Computed values

1. Ta2Si2C5 (P-3m1): r²SCAN shear modulus 155 GPa, Young's modulus 388 GPa
2. monoclinic BaPbS₂ (P2₁/c): HSE06 with spin-orbit coupling where it matters, at 300 K density-of-states mass of the holes in HSE06 0.76 mₑ
3. TiSnMoO7 (P21/c): r²SCAN+rVV10 bulk modulus 99 GPa
4. cubic AlLiMgPt (F-43m), (110) facet: r²SCAN work function 4.09 eV
5. trigonal AsCdSeY (P3m1): DD-r²SCANH with spin-orbit coupling theoretical band gap 1.80 eV
6. orthorhombic AsCa₃N (Pnma), (010) facet: r²SCAN+rVV10 ionization potential 2.10 eV
7. orthorhombic AgBi₅O₁₈Ta₄ (Pmc2₁), (211) facet: r²SCAN surface energy 1.02 J/m2
8. monoclinic Ni₄Pd₄W₃ (C2/m): r²SCAN volume 13.4 Å³/atom
9. trigonal Al₂CuLiO₄ (P-3m1): r²SCAN magnetic moment 0.00 μB/atom
10. NiAs-type IrSn: r²SCAN volume 19.4 Å³/atom [measured: volume 19.05 Å³/atom (diffraction)]
11. hexagonal AlNbPt (P6₃/mmc), (10-13) facet: r²SCAN work function 4.34 eV
12. rhombohedral In₄MgTe₄ (R-3m): r²SCAN+rVV10 shear modulus 14 GPa, Young's modulus 35 GPa